Computed values

| formula | symmetry | functional | result | measured |
|---|---|---|---|---|
| α-LiGaO2 | - | r2SCAN | modulus of the gallium nuclear quadrupole coupling e²Qq/h 6.61 MHz; highest nuclear quadrupole resonance frequency of gallium 3.31 MHz; principal EFG component V_zz at the O site -2.15 ×10²¹ V/m²; EFG asymmetry parameter η at the O site 0.00; modulus of the oxygen nuclear quadrupole coupling e²Qq/h 1.33 MHz; highest nuclear quadrupole resonance frequency of oxygen 0.400 MHz | LiGaO2 (Pna21): quadrupole coupling = 6.17 MHz (for Ga, for ⁶⁹Ga, by solid-state NMR, on a powder) |
| Sc2NiZn | P4/mmm | r2SCAN | modulus of the nickel nuclear quadrupole coupling e²Qq/h 3.84 MHz; highest nuclear quadrupole resonance frequency of nickel 1.92 MHz; principal EFG component V_zz at the Zn site -1.01 ×10²¹ V/m²; EFG asymmetry parameter η at the Zn site 0.00; modulus of the zinc nuclear quadrupole coupling e²Qq/h 2.98 MHz; highest nuclear quadrupole resonance frequency of zinc 0.894 MHz | - |